Benchmark for LaAgP4O12 (P21/c)

### Volume
| source | value | notes |
|---|---|---|
| r2SCAN meta-GGA | 13.57 Å³/atom | calculated |
| experiment | 13.50 Å³/atom | diffraction |